First-principles data

crystal & space group & case & theory & remark & result & experiment \\
\hline
CoFe3O6 & R3 & - & DFT-r2SCAN & - & net moment 0.50 μB per atom & - \\
TeS4O14 & #14 & - & r2SCAN+D4 & - & volume 13.3 Å³ per atom & - \\
BaSrVWO6 & #166 & - & DFT-HSE06 & - & calculated band gap 1.15 eV & - \\
Cs2SrCdI6 & P21/c & (100) surface & r2SCAN+rVV10 & - & surface energy 0.20 J/m² & - \\
CaYCo2C2 & #115 & double counting: fixed, bands: r2scan, kelvin: 600 & r2SCAN+DMFT at 600 K with a fixed double counting & - & magnetic ions' share of the states at the poorer edge of the gap by DMFT, taken as 0 if there is no gap or a wide band sets it 0.00 % & - \\
InTaO & R-3m & - & DFT-r2SCAN & - & density 8.86 g/cm³; energy above competing phases 135 meV/atom; cohesive energy 5.72 eV/atom; states at Fermi level 0.48 per eV per atom & - \\
Mg3GeO5 & #12 & - & DFT-r2SCAN & - & density 4.05 g/cm³; energy above competing phases 44 meV/atom; cohesive energy 5.19 eV/atom & - \\
Cs2Fe2HfO3(PO4)2 & R32 & transition: Néel & HSE06 fit to orders & - & mean-field Néel temperature by the fit to orders in HSE06 1277 K; Curie-Weiss temperature by the fit to orders in HSE06 -1320 K; magnon bandwidth by the fit to orders in HSE06 131 meV; magnon speed by the fit to orders in HSE06 44.8 km/s & - \\
ZrAs2Se5 & P-1 & - & r2SCAN+rVV10 & - & density 5.06 g/cm³; energy above competing phases 40 meV/atom; cohesive energy 3.84 eV/atom & - \\
LiFeP2O7 & P-1 & - & r2SCAN+U & - & density 3.18 g/cm³; energy above competing phases 160 meV/atom & - \\
ScRu3Au & #164 & - & DFT-r2SCAN & - & volume 16.0 Å³ per atom & - \\
Ba2Bi2OSe4 & #11 & - & DFT-r2SCAN & - & density 6.42 g/cm³; energy above competing phases 51 meV/atom; cohesive energy 3.87 eV/atom & - \\
HfHO & #115 & (102) surface plane & r2SCAN+rVV10 & - & surface energy 1.78 J/m² & - \\
ZrNbFe4Sn2 & P4/mmm & double counting: fixed, bands: r2scan, kelvin: 600 & r2SCAN+DMFT at 600 K with a fixed double counting, paramagnetic & - & paramagnet's gap by DMFT 0.0 eV; paramagnet's largest lasting local moment along one axis by DMFT 0.56 μB; largest instantaneous local moment along one axis by DMFT 1.74 μB & - \\
SrVN2 & #129 & - & PBEsol+DMFT at 600 K & - & magnetic ions' share of the states at the poorer edge of the gap by DMFT, taken as 0 if there is no gap or a wide band sets it 0.00 % & - \\
Cd6BeCoCr16S32 & #25 & - & DFT-r2SCAN & - & bulk modulus 91 GPa & - \\
MnFeF6 & #147 & - & a test of r2SCAN+U's magnetic order (no splitting calculated) & not an altermagnet & mean altermagnetic splitting in HSE06 0.000 eV & - \\
PtO(NO3)2 & #14 & - & HSE06+D3 & - & net moment 0.00 μB per atom & - \\
Sr2SeO5 & #12 & without spin polarization & DFT-r2SCAN & - & calculated band gap 1.31 eV & - \\
magnesium orthotitanate & #147 & - & DFT-r2SCAN & - & volume 11.6 Å³ per atom & - \\
praseodymium trihydride & #58 & - & DFT-PBEsol & - & density 5.92 g/cm³; energy above competing phases 6 meV/atom & PrH3 (fcc, Fm-3m): density = 5.56 g/cm³ \\
B2 rubidium bromide & - & without spin polarization & DFT-r2SCAN & - & volume 35.2 Å³ per atom & RbBr (Fm-3m): volume = 40.65 Å³/atom (diffraction) \\
ordered RhAs0.8P0.2 & #14 & - & r2SCAN+rVV10 & - & energy of formation -0.56 eV per atom & - \\
Cu2Zn3NiV4O16 & #12 & - & r2SCAN+U & - & largest atomic moment 1.69 μB; magnetisation 0.00 T; lead of parallel spins over the best other order -6 meV per magnetic atom & - \\